Computed values

At the optB88-vdW level, CdSnO2 (space group P4mm) shows a mean atomic volume of 18.1 Å3/atom.

According to rigid-ion Morse (force field), SnSi3O8 (space group Fmm2) has a mean atomic volume of 20.4 Å3/atom.

According to PET-OMat-S (machine-learned potential), CaTiCo10 (space group P6/mmm) (-4.5% biaxial strain in the (0001) plane) has a mean atomic volume of 12.3 Å3/atom.

At the rigid-ion Morse (force field) level, Ba3ZrTi2O9 (space group P4mm) (+1.2% uniaxial strain along [100]) shows a mean atomic volume of 13.6 Å3/atom.

At the MACE-MPA-0 (machine-learned potential) level, In3Al3N2As4 (space group P3m1) shows a mean atomic volume of 21.5 Å3/atom.

According to DFT (PBE), Ga2AlPAs2 (space group P3m1) (+1% biaxial strain in the (0001) plane) has a mean atomic volume of 23.0 Å3/atom.

According to PET-OMat-S (machine-learned potential), ordered Mg0.5Zn0.5Se (space group R-3m) (-2% uniaxial strain along [0001]) has a mean atomic volume of 20.0 Å3/atom.

At the r²SCAN+D3(BJ)-ATM level, alpha-GaN (-1.5% biaxial strain in the (0001) plane) shows a mean atomic volume of 11.0 Å3/atom. Measurements on unstrained GaN (P63mc) find a volume of 11.52 Å³/atom (diffraction).

According to PET-OMat-S (machine-learned potential), cubic CaZrO3 (at 3 GPa) has a mean atomic volume of 13.9 Å3/atom. When CaZrO3 (Pm-3m) at ambient pressure is measured, the volume is 12.99 Å³/atom (diffraction).

At the DFT (PBEsol) level, CoNi2Si6 (space group P-3m1) shows a mean atomic volume of 12.7 Å3/atom.

According to PBEsol+D3(BJ), InAlPSb (space group P-4m2) has a mean atomic volume of 26.6 Å3/atom.

At the DFT (PBEsol) level, Li4AgF5 (space group C2/m) shows a mean atomic volume of 9.7 Å3/atom.

According to SevenNet-0 (machine-learned potential), NbWV2O8 (space group Cmm2) (remark: doubtful: it relaxed to a cell whose proportions differ from the given one's by over 8%) has a mean atomic volume of 11.6 Å3/atom.

At the DFT (PBE) level, SnGe6Pb (space group Pm) (-1% biaxial strain in the (100) plane) shows a mean atomic volume of 27.3 Å3/atom.

According to MACE-MPA-0 (machine-learned potential), Li6CS (space group P-6m2) (-1.5% biaxial strain in the (0001) plane) has a mean atomic volume of 11.7 Å3/atom.

At the MACE-MPA-0 (machine-learned potential) level, YAg3Si2 (space group P6/mmm) shows a mean atomic volume of 19.1 Å3/atom.